Task: estimate the HSE06@PBE result for Zn2STe in R3m.
Answer: calculated largest E_g near the Fermi energy 1.115 eV and calculated gap between the highest occupied and lowest unoccupied levels 1.115 eV
As measured, ZnS0.5Te0.5 (alloy) has a band gap of 2.36 eV.

Task: estimate the DFT (LDA) result for GaAlN2 in P4/mmm.
Answer: calculated bandgap 0.94 eV

Q: What does DFT-PBEsol give for a (100)-oriented PtIrGe2 surface in Pmn21 (3.7 Å thick film)?
A: The vacuum work function is 4.82 eV.

Task: estimate the DFT-HSE06 result for Al2AsP in P-4m2.
Answer: calculated largest E_g near the Fermi energy 1.897 eV and calculated gap between the highest occupied and lowest unoccupied levels 1.897 eV

Q: What does PET-OMAD-S+D3(BJ) (machine-learned potential) give for Sn2S3Se in P21/m?
A: The E_f is -0.53 eV atom⁻¹.

Task: estimate the DFT-r2SCAN result for the Cd_Zn^× defect (site 1 of 2) in Zn2CdMg2O5 in Cm (supercell of 30 atoms).
Answer: calculated largest E_g near the Fermi energy 1.028 eV and calculated gap between the highest occupied and lowest unoccupied levels 1.028 eV

Q: What does DFT-PBEsol give for a (11-20)-oriented CdSiNSb surface in P3m1 (5.9 Å thick film)?
A: The ionization energy is 4.92 eV.

Task: estimate the HSE06@PBE result for a (001) film of SiO2 (about 7 Å thick, with Se for the outermost O).
Answer: calculated smallest direct gap 3.583 eV

Task: estimate the DFT-PBEsol result for a (10-10)-oriented 4H-silicon carbide surface in P63mc (H-capped slab of thickness 10.7 Å).
Answer: z_max − z_min of the non-H nuclei in the slab 9.743 Å and shortest distance between non-H atoms 1.874 Å

Task: estimate the GLLB-SC result for an isolated sheet of rhombohedral tungsten disulphide (1L).
Answer: calculated smallest direct gap 2.571 eV
Experimentally, bulk WS2 (3R, R3m) has a smallest direct gap of 2.06 eV (77 K, A exciton transition energy, exciton binding not added).

Q: What does PBE+D3(BJ) give for Al4As3Sb in Amm2 (remark: doubtful: it includes the strain energy of another functional's geometry)?
A: The E_f is -0.29 eV atom⁻¹.

Q: What does PET-OMat-S (machine-learned potential) give for the (010) surface of In3Sn in Cm (5.5 Å film)?
A: The surface formation energy is 0.32 J m⁻².

Task: estimate the PBE+D3(BJ) result for Sb2Se2Te in R3m.
Answer: volume 27.7 Å³ per atom
As measured, it has a volume of 28.79 Å³/atom (diffraction).

Task: estimate the r2SCAN+rVV10 result for a (100)-oriented CoLiAs surface in P4/nmm (9.4 Å thick film).
Answer: density of states N(E) averaged over approximately E_F ± 0.2 eV 0.640 states/eV per atom

Task: estimate the DFT-r2SCAN result for a sheet of Na2ReI3Br3.
Answer: net magnetic moment μ 0.33 μB per atom

Task: estimate the PBE+D3(BJ) result for an isolated sheet of BiSbSeTe2 in R3m (1L).
Answer: E_f -0.16 eV atom⁻¹